Computed values

## Na3VB6O13 (space group P212121)
B3LYP results
remark: it relaxed far from the starting structure
average volume per atom: 11.2 Å3/atom
measured: volume 10.77 Å³/atom (273 K, diffraction)

## AgAuTe4 (space group P2/c)
LAK, Reuss's bound, as under hydrostatic pressure results
bulk modulus K: 25 GPa
measured: bulk modulus 41.1 GPa (low-pressure monoclinic P2/c, single crystal, 300 K, high-pressure XRD)

## δ-titanium dihydride (space group Fm-3m)
r2SCAN+D4 results
lattice constant a: 4.390 Å
measured: a = 4.454 Å (CaF2 type)

## Cs2MgGe3Se8 (space group P212121)
LAK results
ΔEf: -0.83 eV per atom

## CsCl-type PdAl
vdW-DF2 results
lattice constant a: 3.140 Å
measured: a = 3.046 Å (CsCl type (B2), high-temperature form, X-ray diffraction)

## CsCl-type PdIn
vdW-DF3-opt2 results
average volume per atom: 17.5 Å3/atom

## orthorhombic zinc germanium dinitride
r²SCAN results
ΔEf: -0.30 eV per atom

## β-gallium monosulfide
HSE results
calculated band gap: 2.88 eV
measured: band gap 2.5 eV

## iron trigallide (space group P42/mnm)
GGA-PBEsol results
lattice constant a: 6.179 Å
lattice parameter c: 6.465 Å
measured: a = 6.266, c = 6.559 Å (Guinier X-ray powder diffraction)

## hexagonal yttrium monoaluminate (space group P63/mmc), on the r2SCAN structure
G0W0@r2SCAN, plus r2SCAN's shift by spin-orbit coupling results
calculated smallest direct band-gap energy Eg,dir: 6.58 eV

## Pb7O4(BO3)Br3 (space group C2/c), on the r2SCAN structure
G0W0@r2SCAN, plus r2SCAN's shift by spin-orbit coupling results
calculated band gap: 3.16 eV

## C49 zirconium disilicide
BLYP results
elastic stiffness c33: 241 GPa
elastic stiffness c44: 81.4 GPa
elastic stiffness c66: 83.5 GPa

## Cs2In2(Te4O10)(TeO3)2 (space group P-1), on the r2SCAN structure
LC-ωPBE results
calculated smallest direct band-gap energy Eg,dir: 9.64 eV

## tungsten(VI) chloride (space group R-3)
PBE+U results
average volume per atom: 36.0 Å3/atom
measured: volume 25.50 Å³/atom (diffraction)

## Tm2CdS4 (space group Fd-3m), on the r2SCAN structure
CAM-B3LYP results
remark: 4f levels left out
calculated band gap: 4.86 eV
measured: optical gap 2.4 eV (spinel, approximate, optical absorption)

## C15 GdPt2
PBE0 results
lattice constant a: 7.678 Å
measured: a = 7.577 Å (C15 Cu2Mg type)